{"compound": "Rb3AgCr2O8", "space_group": "P-3m1", "method": "PBE+U", "remark": "doubtful", "hole conductivity effective mass (directional harmonic mean) [m₀]": 6.347}
{"compound": "cubic Mg2Sn", "system": "neutral Sn-on-Mg antisite, supercell of 24 atoms, under tin-rich conditions", "method": "DFT (PBEsol)", "remark": "doubtful", "formation enthalpy [eV]": 0.51}
{"compound": "HfWO4", "space_group": "Cmmm, #65", "system": "(100) face, thickness t = 10.1 Å", "method": "DFT (PBEsol)", "surface energy γ [J/m2]": 1.16}
{"compound": "hexagonal graphite (C)", "system": "freestanding sheet, 2-layer stack", "method": "optB88-vdW", "cleavage energy Ecl [J/m2]": 0.47}
{"compound": "Na3AsS4", "space_group": "P-421c, #114", "system": "(001) face, thickness t = 14.4 Å", "method": "DFT (PBEsol)", "electron affinity [eV]": 4.25}
{"compound": "Li2GaAlO4", "space_group": "C2/m", "system": "(010) surface, 7.2 Å film", "method": "DFT-LDA", "electron affinity [eV]": 3.62}
{"compound": "Sn3SiS8", "space_group": "C2/m, #12", "method": "DFT-LDA", "conduction-band effective mass [m₀]": 0.37}
{"compound": "MnP-type PdSi", "space_group": "Pnma", "method": "PET-OMat-S (machine-learned potential)", "volume [Å³ per atom]": 15.1, "measured": "volume 14.65 Å³/atom (diffraction)"}
{"compound": "BP", "system": "(110) film, about 10 Å thick", "method": "LAK", "E_vac − E_VBM [eV]": 5.90}
{"compound": "TaWS4", "system": "Nb substituting for Ta in a sheet, 1 in 6", "method": "DFT (PBE)", "work function [eV]": 5.80}
{"compound": "YInN2", "space_group": "P4/mmm", "system": "(110) surface, 7.2 Å film", "method": "DFT (PBE)", "mean nearest-neighbour distance [Å]": 2.346, "slab thickness d between the centres of the outermost atoms [Å]": 4.788, "shortest interatomic distance d_min [Å]": 2.308}
{"compound": "ThTiB4", "space_group": "Cmmm, #65", "system": "substitutional Hf impurity at the Th site, site fraction 1/4", "method": "r²SCAN+SOC", "remark": "doubtful: it includes the strain energy of another functional's geometry", "substitutional energy [eV]": 0.33}
{"compound": "MgSn3O4", "space_group": "Pmm2, #25", "method": "rev-vdW-DF2", "formation energy per atom [eV atom⁻¹]": -1.69}
{"compound": "WMoS4", "space_group": "Pm, #6", "system": "freestanding sheet, 1L", "method": "DFT-LDA", "calculated smallest direct gap [eV]": 1.785, "measured": "bulk WMoS4 (alloy, P63/mmc): smallest direct gap 1.85 eV (photoluminescence)"}
{"compound": "ZrTi4N5", "space_group": "C2/m, #12", "system": "(100) face, thickness t = 8.8 Å", "method": "PET-MAD-S 1.6 (machine-learned potential)", "surface energy γ [J/m2]": 2.79}
{"compound": "hcp Mg", "space_group": "P63/mmc", "method": "WC", "calculated bandgap energy [eV]": 0.00, "measured": "band gap 0 eV (a metal, no gap)"}
{"compound": "Cu2AsBr", "space_group": "P3m1", "system": "(11-20) surface, 8.9 Å film", "method": "PBEsol+SOC", "calculated bandgap energy [eV]": 0.00}
{"compound": "Zn4S3Se", "space_group": "Cm, #8", "system": "(010) face, thickness t = 5.8 Å", "method": "PBE0@PBE", "calculated smallest direct gap [eV]": 4.527}
{"compound": "TiNbB4", "space_group": "P6/mmm, #191", "system": "substitutional S impurity at the B site, site fraction 1/16", "method": "DFT (PBEsol)", "average DOS within approximately ±0.4 eV of the Fermi level [states/eV per atom]": 0.351}
{"compound": "Li4Sn3GeN4O4", "space_group": "P1", "method": "DFT (PBEsol)", "conduction-band effective mass [m₀]": 0.31}
{"compound": "L12 ScPd3", "method": "DFT (PBE)", "remark": "doubtful: it includes the strain energy of another functional's geometry", "formation energy per atom [eV atom⁻¹]": -0.82}
{"compound": "Sn2GeSi", "space_group": "R3m, #160", "system": "(11-20) face, H-capped slab of thickness 4.3 Å", "method": "DFT-LDA", "electron affinity [eV]": 3.10}
{"compound": "ScHfCo2", "space_group": "Fm-3m, #225", "system": "(110) face, thickness t = 8.9 Å", "method": "DFT (PBE)", "work function [eV]": 3.98}
{"compound": "ThCu2Si2", "space_group": "I4/mmm, #139", "system": "(100) face, thickness t = 6.1 Å", "method": "DFT (PBEsol)", "surface energy γ [J/m2]": 1.85}